Simulation summary

Crystal & Symmetry & Case & Functional & Remark & Result & experiment \\
\hline
Cd2HgS2Se & Imm2 & - & r2SCAN & - & energy of formation -0.61 eV/atom & - \\
NbTa3Si2 & Fmm2 & - & PBEsol & - & energy of formation -0.61 eV/atom & - \\
Zn2GeSiN4 & I-42m & -3% uniaxial strain along [001] & PBEsol & without LO-TO splitting & top optical phonon 779 cm-1 & - \\
CaPtGeH & P4/nmm & - & MACE-MPA-0 (machine-learned potential) & - & bulk modulus 63 GPa & - \\
CoPt5Ni2 & I4/mmm & - & N12 & - & energy of formation -0.06 eV/atom & - \\
LaZrCo2Pb2 & P-3m1 & - & HSEsol & without LO-TO splitting & top optical phonon 231 cm-1 & - \\
Y6InBiO2 & Fm-3m & -0.5% uniaxial strain along [110] & PET-OMAD-S (machine-learned potential) & - & lowest optical phonon at the zone centre (negative if imaginary) 82.52 cm⁻¹ & - \\
NbIrCo & P6_3/mmc & - & HSE06 & - & elastic constant C33 535.0 GPa; elastic constant C44 126.3 GPa; Poisson's ratio (Hill average) 0.295; longitudinal speed of sound in a polycrystal 5.915 km/s; transverse speed of sound in a polycrystal 3.192 km/s; elastic Debye temperature 444.6 K & - \\
SnPbGe4S2Te4 & Cm & - & MACE-MPA-0 (machine-learned potential) & - & transverse speed of sound in a polycrystal 1.474 km/s; elastic Debye temperature 161.5 K & - \\
Ga5P2As3 & I-4m2 & - & r2SCAN & - & calculated band gap 1.45 eV & GaAs0.6P0.4 (alloy, F-43m): band gap = 1.91 eV (300 K) \\
RbTlPdF3Br & Pm & - & r2SCAN0 & - & volume 22.4 Å³/atom & - \\
PbSnSeS & Pmm2 & +3% biaxial strain in the (100) plane & r2SCAN & - & energy relative to the unstrained cell 11.39 meV/atom; mean in-plane stress, positive in tension 1.973 GPa & - \\
Al4SiGe3P4 & Cm & +2% biaxial strain in the (001) plane, other dimensions held & r2SCAN & doubtful & static permittivity 11.4 & - \\
Ga4Al2N3P3 & C222 & - & HSE06 & - & calculated smallest direct gap 0.364 eV & - \\
HfNiSi & I4/mmm & - & MACE-MPA-0 (machine-learned potential) & - & lowest optical phonon at the zone centre (negative if imaginary) 92.53 cm⁻¹ & - \\
Gd2Co2SiGe5 & Amm2 & - & HISS & - & density of states within about 0.4 eV of the Fermi level 0.223 states/eV per atom; spin polarisation near the Fermi level 0.18 %; largest spin moment on one atom 7.096 μB; energy of mixing from GdCoSi3 and GdCoGe3 in the I4mm structure 12.61 meV/atom & - \\